Crystal, Space group, System, Method, Remark, Result, experiment
ReMn₅Pt₂, "Amm2, orthorhombic", uniaxial strain ∥ [001]: -1.6%, SCAN, -, density of states within about 0.2 eV of the Fermi level 0.464 states/eV per atom, -
ordered W₀.₅Mo₀.₅O₃, -, "ultrathin sheet, biaxial in-plane strain ε = -1.5%", HSE06, doubtful, ionization potential 8.94 eV, -
GeBiSbTe₄, "R3̄m, rhombohedral", at 8 GPa, r²SCAN+rVV10, -, change in volume -13.62 %, -
Pb₂SnGeF₈, "P4mm, tetragonal", -, LDA, -, mean electron effective mass 1.17 electron masses, -
3C-SiC, F-43m, -, r2SCAN, doubtful: it includes the strain energy of another functional's geometry, energy relative to the R3m structure -0.18 meV/atom, -
ordered Mo₀.₅W₀.₅Te₂, "P6̄m2, hexagonal", -, LDA, -, formation energy -0.20 eV per atom, -
Sr₂HfZrO₆, "Fm3̄m, cubic", -, PBEsol, -, volume 13.9 Å³ per atom, -
Pb₂CGe, "P3m1, trigonal", -, PBEsol, -, density of states within about 0.2 eV of the Fermi level 0.320 states/eV per atom; shear modulus (Hill average) 20.77 GPa; Young's modulus (Hill average) 55.53 GPa; elastic constant C11 83.08 GPa; elastic constant C12 38.98 GPa; elastic constant C13 42.28 GPa, -
B2 InRh, -, -, PW91, -, volume 16.9 Å³ per atom, volume = 16.32 Å³/atom (diffraction)
Sn₃GeSi₂N₈, "Pm, monoclinic", "(100) biaxial strain, ε = +0.5%", PBE, -, calculated band gap 1.00 eV, -
HfZrSn₂Se₈, "C2, monoclinic", "(010) in-plane biaxial strain of -3%, no out-of-plane cell relaxation", HSE06@PBE, "doubtful: the step to a band edge, which was taken from another method's bands, may not hold here", calculated smallest direct gap 1.623 eV, -
LaBiAl₂O₆, "R32, rhombohedral", under +2.25% shear between [11̄00] and [0001], PBE, "doubtful: the cells may differ in a second way, such as a distortion that only some of them made, so their differences needn't come from the stated change", calculated band gap 2.91 eV, -
beta-GaSe, P63/mmc, +0.8% biaxial strain in the (0001) plane, r²SCAN+D3(BJ), -, volume 24.8 Å³ per atom, unstrained GaSe (P63/mmc): volume = 24.24 Å³/atom (diffraction)
GeBi₂S₂Te₂, "I4̄m2, tetragonal", -, MACE-MPA-0 (machine-learned potential), -, volume 29.0 Å³ per atom, -
rock-salt RbF, -, "(110) biaxial strain, ε = -1%", HSE06@PBE, -, calculated band gap 7.58 eV, "unstrained RbF (rock salt, Fm-3m): band gap = 10.3 eV (mostly low-temperature values)"
CoSbS, "P2₁3, cubic", uniaxial strain ∥ [001]: -1.5%, LDA, doubtful, hole mass (harmonic mean over directions) 0.529 m_e, -